{"compound": "Ni2WCu", "space_group": "P4/mmm", "method": "PET-OMAD-S (machine-learned potential)", "bulk modulus [GPa]": 212}
{"compound": "Ti-Au compound Ti₃Au", "space_group": "P4/mmm, #123", "system": "-1% biaxial strain in the (001) plane", "method": "HSE12s", "calculated band gap [eV]": 0.0, "measured": "unstrained Ti3Au (A15, Pm-3n): band gap 0 eV (a metal, no gap)"}
{"compound": "Na3As-type Na₃P", "method": "DFT (PBEsol)", "bulk modulus [GPa]": 27, "measured": "bulk modulus 26.5 GPa (hexagonal Na3As-type, powder, 300 K, XRD pressure-volume data)"}
{"compound": "Zn3Cd", "space_group": "Pm-3m", "method": "hybrid DFT (HSE06)", "remark": "doubtful", "mean Fermi velocity [10⁵ m/s]": 13.23}
{"compound": "cobalt palladium silicide (CoPdSi₄)", "space_group": "R3̄m, #166", "method": "DFT (r2SCAN)", "density [g/cm³]": 5.476, "mean distance to the nearest neighbour [Å]": 2.317, "lattice constant a [Å]": 3.864, "lattice constant c [Å]": 19.54, "mean distance from the Pd site to its 8 nearest neighbours [Å]": 2.469}
{"compound": "rubidium silver telluride (RbAg₃Te₂)", "space_group": "P3̄m1, #164", "method": "DFT (PBEsol)", "static dielectric constant": 8}
{"compound": "SeOF2", "space_group": "Pca21", "system": "at 2 GPa", "method": "r²SCAN+D3(BJ)", "volume [Å³ per atom]": 14, "measured": "SeOF2 (Pca21) at ambient pressure: volume 16.44 Å³/atom (diffraction)"}
{"compound": "Al₄AsB₂P₅", "space_group": "P3m1, #156", "system": "+1.5% biaxial strain in the (0001) plane", "method": "DFT (r2SCAN)", "remark": "without LO-TO splitting", "highest zone-center phonon frequency [cm⁻¹]": 712}
{"compound": "CuLiMgS₄Sn", "space_group": "I4̄, #82", "method": "hybrid DFT (HSE06)", "volume [Å³ per atom]": 21}
{"compound": "VIr3", "space_group": "Pm-3m", "system": "at 9 GPa", "method": "MS2", "density of states within about 0.2 eV of the Fermi level [states/eV per atom]": 0.458, "mean Fermi velocity [10⁵ m/s]": 5.386}
{"compound": "H₂IK", "space_group": "P2₁/m, #11", "method": "r²SCAN+D3(BJ)", "remark": "doubtful", "density [g/cm³]": 2.491, "mean distance to the nearest neighbour [Å]": 1.989, "lattice constant c [Å]": 9.286, "β of the conventional cell [°]": 96.34, "mean distance from the K site to its 2 nearest neighbours [Å]": 3.054}
{"compound": "Pb3Hg3S4Se2", "space_group": "P3m1", "method": "r²SCAN+D3(BJ)", "calculated smallest direct gap [eV]": 0.437}
{"compound": "Pd3Ni3GeSi2", "space_group": "P-6", "method": "DFT (r2SCAN)", "density of states within about 0.2 eV of the Fermi level [states/eV per atom]": 0.251}
{"compound": "titanium vanadium molybdenum nitride (Ti₂VMoN₂)", "space_group": "Imm2, #44", "system": "-3% uniaxial strain along [001], other dimensions held", "method": "optPBE-vdW", "calculated band gap [eV]": 0.0}
{"compound": "PSi", "space_group": "P3̄m1, #164", "system": "+2% biaxial strain in the (0001) plane", "method": "r²SCAN+D3(BJ)", "volume [Å³ per atom]": 21, "measured": "unstrained PSi (Cmc21): volume 20.64 Å³/atom (293 K, diffraction)"}
{"compound": "NbPt", "space_group": "Pmma", "system": "+1.6% uniaxial strain along [001], other dimensions held", "method": "hybrid DFT (HSE06)", "density of states within about 0.2 eV of the Fermi level [states/eV per atom]": 0.637, "mean Fermi velocity [10⁵ m/s]": 4.871, "energy relative to the unstrained cell [meV/atom]": 5.289, "uniaxial stress, positive in tension [GPa]": 6.227}
{"compound": "AlB₂GaIn₂Sb₆", "space_group": "P1, #1", "method": "DFT (PBEsol)", "remark": "without LO-TO splitting", "highest zone-center phonon frequency [cm⁻¹]": 546}
{"compound": "Cs2CaH2F2", "space_group": "I4/mmm", "system": "at 1 GPa", "method": "hybrid DFT (HSE06)", "lowest optical phonon at the zone centre (negative if imaginary) [cm⁻¹]": 52.39}
{"compound": "Mg2Si2AsP3", "space_group": "C2", "method": "DFT (r2SCAN)", "longitudinal speed of sound in a polycrystal [km/s]": 6.884, "transverse speed of sound in a polycrystal [km/s]": 3.728, "elastic Debye temperature [K]": 446.2}
{"compound": "CaAgSeCl", "space_group": "R-3m", "system": "+1.5% biaxial strain in the (0001) plane", "method": "r²SCAN+D3(BJ)", "energy relative to the unstrained cell [meV/atom]": 2.118, "mean in-plane stress, positive in tension [GPa]": 0.898}
{"compound": "rubidium calcium cadmium arsenide (Rb₂CaCdAs₂)", "space_group": "P4̄m2, #115", "method": "DFT (r2SCAN)", "mean electron effective mass [electron masses]": 0.14}
{"compound": "YGe3", "space_group": "Cmcm", "system": "+1% uniaxial strain along [010]", "method": "CHGNet 0.3.0 (machine-learned potential)", "energy relative to the unstrained cell [meV/atom]": 0.209, "uniaxial stress, positive in tension [GPa]": 0.350}
{"compound": "SeSr₉Te₂", "space_group": "C2/m, #12", "method": "hybrid DFT (HSE06)", "calculated band gap [eV]": 0.0}
{"compound": "cesium sodium zinc fluoride (Cs₂NaZnF₆)", "space_group": "Fm3̄m, #225", "method": "AM05", "volume [Å³ per atom]": 17}
{"compound": "Mg₂Pb₃S₃Se₂", "space_group": "R3̄m, #166", "system": "+2% biaxial strain in the (10-10) plane, other dimensions held", "method": "DFT (PBEsol)", "energy relative to the unstrained cell [meV/atom]": 8.105, "mean in-plane stress, positive in tension [GPa]": 2.637}
{"compound": "Ba-Pt-Zn compound BaPtZn₂", "space_group": "R3̄m, #166", "method": "MACE-MPA-0 (machine-learned potential)", "remark": "without LO-TO splitting", "highest zone-center phonon frequency [cm⁻¹]": 172}
{"compound": "niobium iridium germanide (NbIrGe)", "space_group": "P6̄m2, #187", "method": "DFT (r2SCAN)", "calculated band gap [eV]": 0.0}
{"compound": "scandium indium nitride (ScIn₂N₃)", "space_group": "P3̄m1, #164", "system": "-0.75% biaxial strain in the (0001) plane", "method": "DFT (PBEsol)", "remark": "without LO-TO splitting", "highest zone-center phonon frequency [cm⁻¹]": 595}
{"compound": "Zr-Al-Ga compound Zr₈AlGa", "space_group": "P4/m, #83", "method": "DFT (PBEsol)", "volume [Å³ per atom]": 21}
{"compound": "calcium magnesium selenide (CaMgSe₂)", "space_group": "R3m, #160", "method": "DFT (PBEsol)", "volume [Å³ per atom]": 23}
{"compound": "CaCuAl", "space_group": "P-62m", "method": "DFT-LDA", "volume [Å³ per atom]": 19}
{"compound": "Sr2AlSbO6", "space_group": "I4/m", "method": "DFT (r2SCAN)", "remark": "without LO-TO splitting", "highest zone-center phonon frequency [cm⁻¹]": 817}